Simulation summary

Task: estimate the DFT (PBEsol) result for neutral antisite Al on the In sublattice (Al_In) in In₂GaAlO₆ [P6̄m2] (40-atom cell).
Answer: calculated largest energy gap near the Fermi level 1.668 eV and calculated HOMO-LUMO energy gap ΔEHL 1.668 eV

Q: What does B3LYP give for substitutional Ta on the Zr site (Ta_Zr) in tetragonal zirconium(IV) oxide (25% Ta)?
A: The calculated largest energy gap near the Fermi level is 4.004 eV, the calculated HOMO-LUMO energy gap ΔEHL is 1.129 eV, the net spin magnetization integrated over the cell is 0.996 μB and the largest local magnetic moment (spin contribution) is 0.715 μB.
Experimentally, undoped ZrO2 (tetragonal, P42/nmc) has a band gap of 5.8 eV.

Task: estimate the DFT (PBE) result for a neutral native Zn interstitial (Znᵢ) in Zn₂SSe [R3m] (28-atom cell).
Answer: calculated largest energy gap near the Fermi level 0.756 eV and calculated HOMO-LUMO energy gap ΔEHL 0.710 eV

Task: estimate the DFT (PBE) result for TlInP₂S₇ [C2].
Answer: calculated largest energy gap near the Fermi level 1.744 eV and calculated HOMO-LUMO energy gap ΔEHL 1.744 eV

Task: estimate the hybrid DFT (HSE06) result for substitutional Ti on the Al site (Ti_Al) (site 3 of 4) in InAl₄Sb₅ [Cm] (1 in 12) (remark: doubtful).
Answer: calculated largest energy gap near the Fermi level 0.799 eV

Q: What does PBE+D3(BJ) give for beta-bismuth(I) iodide?
A: The calculated largest energy gap near the Fermi level is 0.595 eV and the calculated HOMO-LUMO energy gap ΔEHL is 0.595 eV.
Experimentally, it has a band gap of 0.14 eV (ARPES on cleaved).

Q: What does DFT (PBEsol) give for neutral antisite As on the In sublattice (As_In) in In₂AsP [P4̄m2] (32-atom cell)?
A: The calculated largest energy gap near the Fermi level is 0.337 eV and the calculated HOMO-LUMO energy gap ΔEHL is 0.337 eV.

Task: estimate the mBJ result for substitutional P on the Si site (P_Si) (next to 1 Ge and 3 Si) in SiGe [R3m] (under +0.5% of biaxial strain in the (0001) plane ({111} on the underlying cubic axes), 6.25% P).
Answer: calculated largest energy gap near the Fermi level 0.986 eV and calculated HOMO-LUMO energy gap ΔEHL 0.000 eV
In the lab, Si0.5Ge0.5 (alloy, amorphous) shows an optical gap of 1.45 eV (film, hydrogenated a-Si,Ge:H, about 50 at.% Ge, glow discharge, Tauc plot).